First-principles data

Compound  Symmetry  System  measured  Method  Result
Ca2IrRhN2  Pmmm, #47  using the Sr2IrRhN2 cell parameters  -  LDA  density of electronic states g(E) within roughly 0.2 eV on either side of the Fermi level 0.362 states/eV per atom
InGa2B2As5  R3m  -  -  r²SCAN  volume per atom 20.1 Å^3/atom
CaMg5P4  P-3m1, #164  ε_biax = +2.4% in the (0001) plane  -  r²SCAN  E_strained − E_unstrained 10.90 meV per atom; mean biaxial stress (tension positive) 3.409 GPa
K2CaGeO4  I-4  -  -  r²SCAN+D3(BJ)  ΔHf -2.27 eV atom⁻¹
In2Al2N3As  Cmm2, #35  under 4.5 GPa  -  SG4  frequency of the lowest Γ-point optical mode (negative values denote imaginary frequencies) 83.16 cm⁻¹
ZrTiSe4  P2/m, #10  -  -  optB88-vdW  frequency of the lowest Γ-point optical mode (negative values denote imaginary frequencies) -82.27 cm⁻¹
InGa4N2As3  R3m, #160  -  -  PBEsol  ΔHf -0.10 eV atom⁻¹
MgTaNi2  P4/mmm, #123  using the MgTaRh2 cell parameters  -  OFR2  density of electronic states g(E) within roughly 0.2 eV on either side of the Fermi level 0.656 states/eV per atom; Fermi velocity averaged over the Fermi surface 3.681 10⁵ m/s
YTaO4  I-4m2, #119  -  YTaO4 (C2/c): band gap 5.0 eV (transmittance)  DD-r²SCANH  calculated Eg^dir 5.593 eV
MoVS2Se2  P3m1, #156  -  -  rVV10  volume per atom 19.6 Å^3/atom
NaAg2AlF6  Fm-3m, #225  -  -  PET-MAD-S 1.6 (machine-learned potential)  volume per atom 12.3 Å^3/atom
Mg4CuTl  I422  -  -  PBEsol  ΔHf 0.00 eV atom⁻¹